In3Ga3SSe5, lead dopant on a gallium site (next to 1 In, 2 S and 1 Se) in a sheet, on 1 of 9 sublattice sites / HSE / calculated widest gap near the Fermi level 1.202 eV / calculated gap between filled and empty levels 0.000 eV
ZnCdTe2 (space group P3m1) / LDA / calculated widest gap near the Fermi level 0.609 eV / calculated gap between filled and empty levels 0.609 eV
monoclinic Mg2V2O7 (space group No. 12), fluorine dopant on an oxygen site (4-fold site), on 1 of 21 sublattice sites / HSE / calculated widest gap near the Fermi level 2.556 eV / calculated gap between filled and empty levels 2.556 eV / net spin moment of the cell 1 μB / largest spin moment on one atom 0.763 μB
monoclinic La2Si2O7 (space group No. 12) / DD-RSH-CAM / calculated widest gap near the Fermi level 8.178 eV / calculated gap between filled and empty levels 8.178 eV
orthorhombic ordered Sc0.75In0.25N (space group No. 65), yttrium dopant on a scandium site (site 3 of 3), on 1 of 12 sublattice sites / HSE / calculated widest gap near the Fermi level 1.806 eV / calculated gap between filled and empty levels 1.806 eV
monoclinic BaCrSeO6 (space group No. 5), neutral oxygen self-interstitial, 27-atom simulation cell / TPSSh / calculated widest gap near the Fermi level 1.769 eV / calculated gap between filled and empty levels 1.769 eV / net spin moment of the cell 6 μB / largest spin moment on one atom 2.002 μB
monoclinic ScIn2Ga3N6 (space group No. 8), neutral indium antisite on the gallium site (site 1 of 3), 36-atom simulation cell / HSE / calculated widest gap near the Fermi level 2.152 eV / calculated gap between filled and empty levels 2.152 eV
cubic ordered Mg0.25Cd0.75Te (space group No. 215) / DD-r²SCANH / calculated widest gap near the Fermi level 2.362 eV / calculated gap between filled and empty levels 2.362 eV
Ga6P5As (space group P31m) / mBEEF / calculated widest gap near the Fermi level 1.719 eV / calculated gap between filled and empty levels 1.719 eV
cubic AlVO4 (space group No. 216), phosphorus dopant on an oxygen site, on 1 of 16 sublattice sites / DD-RSH-CAM (remark: doubtful) / calculated widest gap near the Fermi level 4.728 eV
triclinic BaRh2Si9 (space group No. 2), neutral hydrogen interstitial defect, 48-atom simulation cell / HSE / calculated widest gap near the Fermi level 0.245 eV / calculated gap between filled and empty levels 0.000 eV
Cs2AuAs (space group Cmcm), neutral As vacancy, 32-atom cell / DD-RSH-CAM / calculated widest gap near the Fermi level 0.905 eV / largest spin moment on one atom 0.028 μB
MgPb2S2Se (space group I4/mmm) / HSE / calculated widest gap near the Fermi level 1.598 eV / calculated gap between filled and empty levels 1.598 eV
kyanite (Al2SiO5) (space group P-1), Hg substituting for Al (site 2 of 4), 1 in 8 / evGW0@r²SCAN / calculated widest gap near the Fermi level 3.589 eV / calculated gap between filled and empty levels 2.300 eV [observed: undoped Al2SiO5 (kyanite, P-1): band gap = 9.4 eV (300 K, normal-incidence specular reflectance)]
rhombohedral BaTiO3, germanium dopant on an oxygen site, on 1 of 21 sublattice sites / RS-DDH / calculated widest gap near the Fermi level 2.102 eV / calculated gap between filled and empty levels 2.102 eV / net spin moment of the cell 2 μB / largest spin moment on one atom 0.708 μB [observed: undoped BaTiO3 (P4mm): band gap = 3.2 eV]
trigonal Sn3Br2I4 (space group No. 164), selenium dopant on a bromine site, dopant: Se, 12.5% / HSE / calculated widest gap near the Fermi level 1.921 eV / calculated gap between filled and empty levels 0.000 eV / largest spin moment on one atom 0.202 μB
monoclinic InAl5As5Sb (space group No. 8), neutral arsenic vacancy defect (site 2 of 5), 36-atom simulation cell / TASK (remark: doubtful) / calculated widest gap near the Fermi level 0.660 eV
cubic ordered ZnSe0.25Te0.75 (space group No. 215), phosphorus dopant on a selenium site, on 1 of 4 sublattice sites / HSE / calculated widest gap near the Fermi level 1.975 eV / calculated gap between filled and empty levels 0.000 eV
Hg3Zn3Se2Te4 (space group Pmm2), neutral Hg vacancy (site 2 of 3), 24-atom cell / GGA-PBEsol / calculated widest gap near the Fermi level 0.354 eV / calculated gap between filled and empty levels 0.354 eV
monoclinic ordered ZnSe0.375Te0.625 (space group No. 8), neutral selenium antisite on the tellurium site (site 3 of 5), 32-atom simulation cell / HSE / calculated widest gap near the Fermi level 1.743 eV / calculated gap between filled and empty levels 1.743 eV
tetragonal Na2TlNbO4 (space group No. 121), tantalum dopant on a niobium site, on 1 of 4 sublattice sites / r²SCAN / calculated widest gap near the Fermi level 3.864 eV / calculated gap between filled and empty levels 3.864 eV
monoclinic LaTaO4, lead dopant on a tantalum site, dopant: Pb, 25% / AM05 / calculated widest gap near the Fermi level 2.177 eV / calculated gap between filled and empty levels 0.172 eV
orthorhombic BaSn2O3 (space group No. 29) / HSE / calculated widest gap near the Fermi level 1.921 eV / calculated gap between filled and empty levels 1.921 eV
BaSr5O6 (space group C2/m), S substituting for O (site 1 of 2), 1 in 18 / r²SCAN / calculated widest gap near the Fermi level 3.234 eV / calculated gap between filled and empty levels 3.234 eV
orthorhombic MgCu2SiS4 (space group No. 31), titanium dopant on a copper site, on 1 of 8 sublattice sites / RS-DDH / calculated widest gap near the Fermi level 1.372 eV / calculated gap between filled and empty levels 0.827 eV / net spin moment of the cell 3 μB / largest spin moment on one atom 1.762 μB [observed: undoped MgCu2SiS4 (Pmn21): band gap = 3.2 eV (powder, UV/Vis/NIR diffuse reflectance)]
monoclinic Li2MoOF5 (space group No. 8), neutral copper interstitial defect, 27-atom simulation cell / HSE (remark: doubtful) / calculated widest gap near the Fermi level 0.880 eV
orthorhombic KThCuS3 (space group No. 63), neutral sulfur vacancy defect (5-fold site), 36-atom simulation cell / HSE / calculated widest gap near the Fermi level 1.517 eV / calculated gap between filled and empty levels 1.517 eV [observed: undoped KThCuS3 (Cmcm): optical gap = 2.95 eV (at an unstated temperature, by optical spectroscopy)]
trigonal NaCaLaF6 (space group No. 143), neutral fluorine vacancy defect (next to 1 Ca, 8 F, 2 La and 1 Na), 27-atom simulation cell / r²SCAN+rVV10 / calculated widest gap near the Fermi level 5.596 eV / calculated gap between filled and empty levels 1.275 eV
Sr3GeO5 (space group I4/mcm) / DD-PBE0 / calculated widest gap near the Fermi level 5.488 eV / calculated gap between filled and empty levels 5.488 eV
cubic Zn4B6O13 (space group No. 217) / HSE / calculated widest gap near the Fermi level 5.444 eV / calculated gap between filled and empty levels 5.444 eV [observed: band gap = 5.8 eV]
Bi2Sb4S2Te7 (space group P3m1) / HSE06+D3(BJ) / calculated widest gap near the Fermi level 0.427 eV / calculated gap between filled and empty levels 0.427 eV
tetragonal Li2HgBr4 (space group No. 121) / HSE / calculated widest gap near the Fermi level 3.658 eV / calculated gap between filled and empty levels 3.658 eV